Calculated properties

Within PBE0@PBE, Ge3Si13 (No. 6) (-1.5% (001) biaxial strain) (remark: doubtful: the k-points may have missed a band edge, or a crossing of bands) is found to have a calculated band gap Eg of 1.64 eV. Zn3SeTe2 (No. 156) was studied in PET-MAD-S 1.6 (machine-learned potential), where its ΔHf equals -0.66 eV per atom. HfTi3O8 (No. 65) was studied in PBE+U, where its V/N equals 11.4 Å³ per atom. Within PET-OMAD-S+D3(BJ) (machine-learned potential), a sheet of AuCl is found to have a mean 2D Young's modulus of 9.81 N/m. Within PET-OMat-S (machine-learned potential), Pt5Se4 (P21/c) (-3% biaxial strain in the (001) plane) is found to have a strain energy per atom of 23.86 meV/atom and a ⟨σ∥⟩ (tension positive) of -6.792 GPa. TaNb3C4 (No. 187) was studied in MACE-MPA-0 (machine-learned potential) (remark: without LO-TO splitting), where its highest optical phonon frequency at Γ equals 511 cm^-1. HfZr4N5 (No. 166) (uniaxial strain ∥ [0001]: +3%) was studied in PET-MAD-S 1.6 (machine-learned potential), where its V/N equals 12.2 Å³ per atom. Within r2SCAN meta-GGA, Ta3MoO8 (No. 71) (external pressure of 20 GPa) is found to have a DOS within ~0.4 eV of EF of 0.223 states/eV per atom, a spin polarization near EF of -7.10 % and a maximum site-projected spin moment of 1.533 μB. Within DFT (PBEsol), TaNbCo6 (No. 187) is found to have a DOS within ~0.2 eV of EF of 0.937 states/eV per atom. monoclinic ZrO2 was studied in DFT-LDA (remark: doubtful: it includes the strain energy of another functional's geometry), where its energy relative to the fluorite phase equals -31.01 meV/atom. Within TPSS, TiTaNb4N6 (P3m1) is found to have a DOS within ~0.4 eV of EF of 0.281 states/eV per atom. BaSrZr2O6 (No. 225) was studied in PET-OMAD-S+D3(BJ) (machine-learned potential), where its V/N equals 14.1 Å³ per atom. cubic ThO2 (+1% (001) biaxial strain) was studied in DFT (PBEsol), where its frequency of the lowest Γ-point optical mode (negative values denote imaginary frequencies) equals 271.1 cm^-1, its mean high-frequency relative permittivity equals 4.872, its isotropically averaged refractive index n(λ → ∞) equals 2.207 and its birefringence Δn (ne − no) equals -0.018. Experiment gives unstrained ThO2 (Fm-3m) an electronic permittivity of 4.3 (square of refractive index above lattice frequencies) and a refractive index of 2.105 (at 589.3 nm, quoted from Ellis and Lindstrom). Within DFT-LDA, NiCu2O4 (No. 88) is found to have a DOS within ~0.4 eV of EF of 0.464 states/eV per atom. Within SevenNet-l3i5 (machine-learned potential), PdNi (No. 187) (+0.75% (10-10) biaxial strain) is found to have a strain energy per atom of 1.156 meV/atom and a ⟨σ∥⟩ (tension positive) of 1.830 GPa. Sc5VN6 (P-3m1) was studied in DFT (PBEsol), where its V/N equals 10.6 Å³ per atom. Within r2SCAN meta-GGA, YTiAl2O6 (No. 121) is found to have a ΔHf of -3.26 eV per atom. Within LDA+U, CdZn2Se3 (No. 186) (remark: doubtful: it includes the strain energy of another functional's geometry) is found to have an energy relative to the P3m1 ordering with 33% unlike pairs of -0.007 meV/atom. Al4As3Sb (No. 8) was studied in MACE-MPA-0 (machine-learned potential), where its frequency of the lowest Γ-point optical mode (negative values denote imaginary frequencies) equals 70.82 cm^-1. Within DFT (PBE), TiS (No. 194) is found to have a V/N of 14.9 Å³ per atom. In the lab, it shows a volume of 15.18 Å³/atom (diffraction). Hf3ZrO8 (No. 65) was studied in HSE06 hybrid DFT, where its calculated minimum direct band gap equals 5.126 eV. IrRhCo8 (No. 156) (-1.5% (0001) biaxial strain) was studied in DFT (PBE), where its DOS within ~0.2 eV of EF equals 1.060 states/eV per atom, its spin polarization near EF equals -34.10 %, its maximum site-projected spin moment equals 1.762 μB, its strain energy per atom equals 8.849 meV/atom and its ⟨σ∥⟩ (tension positive) equals -8.010 GPa. face-centered cubic Pt was studied in DFT (PBE), where its V/N equals 15.6 Å³ per atom. In the lab, Pt (Fm-3m) shows a volume of 15.09 Å³/atom (diffraction). InSbSe2Te (No. 160) was studied in PBE+D3(BJ), where its calculated minimum direct band gap equals 0.953 eV. CsCl-type CoSi (No. 221) was studied in DFT (PBEsol), where its V/N equals 10.4 Å³ per atom. Ca2In2O5 (No. 139) was studied in DFT (PBEsol) (remark: doubtful: the k-mesh, or the interpolation on it, may be too coarse), where its bulk modulus B0 equals 76 GPa. HfMoSi (No. 216) (keeping the HfCoSi lattice) was studied in DFT (PBE) (remark: doubtful), where its DOS within ~0.2 eV of EF equals 0.401 states/eV per atom. Sc2AsPO8 (No. 119) (+1.5% biaxial strain in (001), no Poisson relaxation) was studied in r2SCAN meta-GGA, where its calculated minimum direct band gap equals 4.809 eV. Within DFT (PBEsol), AgHgAsO3 (Cc) is found to have a ΔHf of -0.62 eV per atom. Ga3Al3P2As4 (P3m1) was studied in DFT (PBEsol), where its length of lattice vector a equals 3.948 angstrom, its lattice parameter c equals 19.50 angstrom, its volumetric mass density equals 4.113 g/cm^3, its mean nearest-neighbour (NN) spacing equals 2.406 angstrom, its min. Ga–1NN distance equals 2.369 angstrom and its maximum distance from Ga to its first-shell neighbors equals 2.454 angstrom. Within RPBE, Sc2NiFeO6 (No. 146) (remark: doubtful: it includes the strain energy of another functional's geometry) is found to have a ΔHf of -2.17 eV per atom. HfSiN2O (No. 9) was studied in DFT (PBE), where its volumetric mass density equals 5.415 g/cm^3, its mean nearest-neighbour (NN) spacing equals 1.734 angstrom, its length of lattice vector a equals 10.09 angstrom, its cell length b equals 5.675 angstrom, its lattice parameter c equals 5.373 angstrom and its angle between the a and c axes of the conventional cell equals 91.46 degrees.